crystal  space group  case  method  remark  result  lab value
tetragonal Sr₂AlNbO₆  P4/mmm  ε_[001] = -1%, uniaxial  HSE06  -  calculated band-gap energy 1.86 eV  -
Li4SiGeS6  P1  -  PET-OMat-S (machine-learned potential)  -  Voigt–Reuss–Hill shear modulus 16.97 GPa; Hill Young's modulus E_H 43.63 GPa; VRH Poisson's ratio 0.285; longitudinal wave velocity of the polycrystalline aggregate 5.079 km/s; transverse sound velocity v_t of the polycrystalline aggregate 2.784 km/s; Debye temperature (elastic) 338.9 K  -
trigonal CaCu₂Zn₃O₆  P31m  -  r²SCAN  -  magnetic moment 0.17 μ_B/atom  -
cubic InAlTe₃  Pm3̄m  -  r²SCAN  -  formation energy from the elements 0.01 eV/atom  -
rhombohedral NaGaO₂  R3̄m  in the unit cell of AgGaO₂  r²SCAN  -  average electron effective mass 0.31 m_0  -
orthorhombic Sr₂Ni₄Mg₃Zn₃  Cmmm  -  AM05  -  N(E) within ~0.4 eV of E_F 0.501 states/eV per atom  -
orthorhombic LiAu₄  Immm  -  vdW-DF-cx  -  N(E) within ~0.2 eV of E_F 0.281 states/eV per atom  -
SeOI2  P21/c  at 1 GPa  CAM-B3LYP  -  calculated E_g^dir 4.592 eV  -
CuAl  R-3m  -  SCAN  doubtful: it includes the strain energy of another functional's geometry  energy relative to the Cmcm phase 96.17 meV/atom  -
cubic HgCl₂  Fm3̄m  -  LDA  -  calculated band-gap energy 0.00 eV  HgCl2 (Pnma): optical gap 4.45 eV (300 K, optical absorption edge)
tetragonal YAg₂Al₂  I4/mmm  -  LDA  -  formation energy from the elements -0.34 eV/atom  -
tetragonal YScTa₂O₈  I4̄  -  PBEsol  doubtful  direction-averaged hole mass m_h (harmonic mean) 1.777 m_0  -
PbO2  Pnma  -  PBEsol  -  N(E) within ~0.4 eV of E_F 0.573 states/eV per atom  -
rhombohedral Al₄BN₄As  R3m  -  vdW-DF  doubtful: it includes the strain energy of another functional's geometry  formation energy from the elements -0.98 eV/atom  -
trigonal SrVAsO₆  P312  -  HSE06  -  atomic volume 12.6 Å³ per atom  -
tetragonal KBa₂PtO₆  P4/mmm  -  PBEsol  -  atomic volume 15.1 Å³ per atom  -
trigonal CaYAu₂Sn₂  P3̄m1  -  r2SCAN+D3(BJ)  -  N(E) within ~0.2 eV of E_F 0.431 states/eV per atom  -
tetragonal Cu₂ScAlSe₄  I4̄2m  -  r²SCAN  -  average electron effective mass 1.00 m_0  -
orthorhombic SrPdSn₄  Cmcm  -  PBEsol  -  atomic volume 25.2 Å³ per atom  -
tetragonal Pd₄Co₄Si₃Ge  I4mm  in the unit cell of Pd₄Pt₄Si₃Ge  PET-OMat-S (machine-learned potential)  -  elastic stiffness coefficient c11 110.0 GPa; elastic stiffness coefficient c12 32.66 GPa; elastic stiffness coefficient c13 53.92 GPa; elastic stiffness coefficient c33 127.5 GPa; elastic stiffness coefficient c44 -25.22 GPa  -
La2MnIr4As3  P-4m2  -  vdW-DF  not the ground state  N(E) within ~0.2 eV of E_F 0.530 states/eV per atom; spin polarization P close to the Fermi level 3.98 %; largest single-site spin moment (m_max) 2.304 μB  -
hexagonal HfB₂  -  ε_[0001] = +2%, uniaxial  PBEsol  -  atomic volume 9.9 Å³ per atom  unstrained HfB2 (P6/mmm): volume 9.90 Å³/atom (diffraction)
tetragonal Rh₃Ni₃Ag₂Al₈  P4/mmm  -  SCAN  -  N(E) within ~0.4 eV of E_F 0.386 states/eV per atom  -
monoclinic Rb₂K₂AgAuAs₂  Pm  -  HSE06  -  atomic volume 32.0 Å³ per atom  -